DFT results

HSE06 predicts that triclinic RuCu3Si8P12 [P1] has a calculated band gap E_g of 0.6 eV. r2SCAN+rVV10 predicts that orthorhombic Rb2Li2ZrSe4 [C222] has a calculated band gap E_g of 2.7 eV. PBEsol gives double perovskite Ca2ScTaO6 a calculated band gap E_g of 3.8 eV. r2SCAN+U+rVV10 gives Zn2Mo3O8 [P63mc] a calculated band gap E_g of 2.4 eV. Experimentally, Zn2Mo3O8 (P63mc) has a band gap of 1.75 eV (polar hexagonal A2Mo3O8 (kamiokite type), single crystal, optical transmittance).